DFT results

When Hf2PbSiO8 (space group P3m1, trigonal) is calculated with DFT-PBEsol (remark: doubtful), the reciprocal of the direction-averaged inverse hole effective mass is 5.987 m_0.
When Cu3Au-type Ni3Mn is calculated with r2SCAN+rVV10, the volume is 11 Å³ per atom. In experiments on it, the volume is 11.60 Å³/atom (diffraction).
We ran optB88-vdW on SnAgNi2 (space group Fm-3m, cubic) (+1.6% (111) biaxial strain) (remark: doubtful: it includes the strain energy of another functional's geometry) and found that its ΔE vs. the undeformed cell is -0.469 meV per atom.
When Ba2TiPbO6 (space group Amm2) is calculated with DFT (r2SCAN), the enthalpy of formation is -2.7 eV per atom.
When GaAl3Sb4 (space group P-43m, cubic) (+2% biaxial strain in (001), no Poisson relaxation) is calculated with PBE+D3(BJ), the computed electronic band gap is 0.3 eV.
When Fe3Li3TeO8 (space group R-3m, rhombohedral) (under uniaxial strain of +0.8% in the [0001] direction) is calculated with r2SCAN+rVV10, the net magnetization is 0.9 Bohr magnetons per atom.
When rock-salt InP (space group Fm-3m) is calculated with DFT (LDA), the B_0 is 89 GPa. Experimentally, it has a bulk modulus of 130 GPa (6-coordinate, high-pressure phase).
When CsCl-type FeCo is calculated with MACE-MPA-0 (machine-learned potential), the volume is 12 Å³ per atom. When it is measured, the volume is 11.66 Å³/atom (diffraction).
When PdNiGeSi (space group P21/m) (+4.5% biaxial strain in the (001) plane) is calculated with vdW-DF-cx, the density of states N(E) averaged over approximately E_F ± 0.2 eV is 0.333 states/eV per atom.
When K3P (space group P6_3/mmc, hexagonal) (in the unit cell of K3As) is calculated with DFT (r2SCAN), the computed lowest direct band-gap energy E_dir is 0.497 eV.
When FeB-type HfSi (+1.5% biaxial strain in (001), no Poisson relaxation) is calculated with DFT-PBEsol (remark: doubtful), the ΔE vs. the undeformed cell is 8.290 meV per atom.
We ran PBE+D3(BJ) on LiBiBr4 (space group R-3m) and found that its a is 4.199 Å, its c-axis lattice parameter is 32.32 Å, its density is 5.404 g/cm³ and its avg. NN distance r_NN is 2.877 Å.
When L12 GaFe3 (under uniaxial strain of -2.4% in the [001] direction) is calculated with DFT-PBE, the volume is 12 Å³ per atom. When unstrained GaFe3 (Pm-3m) is measured, the volume is 12.45 Å³/atom (diffraction).
When ZnMn4O8 (space group C2/m, monoclinic) is calculated with DFT-PBE, the a is 10.01 Å, the b-axis lattice constant is 5.856 Å, the c-axis lattice parameter is 6.044 Å, the density is 4.642 g/cm³, the avg. NN distance r_NN is 1.947 Å and the angle between the a and c axes of the conventional cell is 123.5 °.
When clinopyroxene MgGeO3 (space group C2/c) is calculated with DFT (LDA), the conduction-band effective mass is 0.35 m_0.
When tetragonal PtS (sheared by +3.6% between the [110] and [001] axes) is calculated with GW (G₀W₀@PBE), the computed lowest direct band-gap energy E_dir is 1.317 eV. When unstrained PtS (tetragonal, B17, P42/mmc) is measured, the optical gap is 0.8 eV (polycrystal).